Pd7Ag2Hg3Te4 (P2/m); r²SCAN+rVV10; net spin moment: 0.00 μB/atom
Sn2AcBr7 (P21/m); r²SCAN+rVV10; E_f: -1.43 eV per atom
RbKO (R-3m); r²SCAN; cell volume per atom: 23.6 Å³/atom
TaU3Sb5 (P63/mcm); r²SCAN+rVV10; computed energy band gap: 0.00 eV
Rb3As7 (Cc); r²SCAN+rVV10; cell volume per atom: 33.0 Å³/atom [measured: Rb3As7 (P21/c): volume = 33.38 Å³/atom (diffraction)]
LaTe2 (Pnma); GGA-PBE; cell volume per atom: 32.5 Å³/atom [measured: LaTe2 (P4/nmm): volume = 31.74 Å³/atom (diffraction)]
ZnReSc (P3m1); r²SCAN; cell volume per atom: 16.9 Å³/atom
InPb2I5 (I4/mcm); HSE; computed energy band gap: 2.41 eV
TiO2-II (Pbcn); HSE; computed energy band gap: 4.24 eV [measured: TiO2 (Pbcn): band gap = 3.18 eV (powder, nanostructure, valence-loss EELS and UV-VIS diffuse reflectance)]
Cr2(CN2)3 (R-3c), compare: mixture; RPBE against the same mixture; energy above the competing-phase mixture (RPBE): 152 meV atom⁻¹
TlNO2 (C2/c); r²SCAN; net spin moment: 0.00 μB/atom
Cs2Se (Pnma); HSE; computed energy band gap: 2.76 eV
Li7Si2 (P-3m1); GGA-PBE; theoretical density: 1.32 g/cc; energy relative to the most stable decomposition products: 12 meV atom⁻¹; crystal binding energy relative to isolated atoms: 2.50 eV per atom; DOS at E_F: 0.24 per eV per atom [measured: Li7Si2 (Pbam): density = 1.292 g/cm³]
NiBiAg2LiO5 (C2/m); r²SCAN+U; theoretical density: 7.09 g/cc; energy relative to the most stable decomposition products: 11 meV atom⁻¹
AgSO4 (Ibam); HSE; computed E_g (direct): 2.06 eV; theoretical density: 3.67 g/cc
GaY3O6 (Cmc21); r²SCAN; E_f: -3.45 eV per atom
BiAgCa (P63mc); the RPA on formation and cohesion (on PBEsol's orbitals); RPA cohesive energy: 2.85 eV per atom; ΔE_f^RPA: -0.61 eV per atom
LiV2O5 (C2); r²SCAN+U; E_f: -2.42 eV per atom
RuTaAs (F-43m); GGA-PBE; net spin moment: 0.00 μB/atom
lepidocrocite (FeO2H) (Cmc21); r²SCAN+U+rVV10; computed energy band gap: 2.44 eV
aragonite CaCO3; GGA-PBE; E_f: -2.25 eV per atom [measured: formation enthalpy = -1206 kJ/mol (aragonite, 298.15 K)]
pyrargyrite (Ag3SbS3) (R3c); r²SCAN+rVV10; theoretical density: 5.53 g/cc; crystal binding energy relative to isolated atoms: 3.21 eV per atom [measured: density = 5.85 g/cm³]
GaFe4CoO8 (P21); r²SCAN+U; E_f: -1.71 eV per atom
Ga8CoSc2 (P4/mmm); r²SCAN; net spin moment: 0.00 μB/atom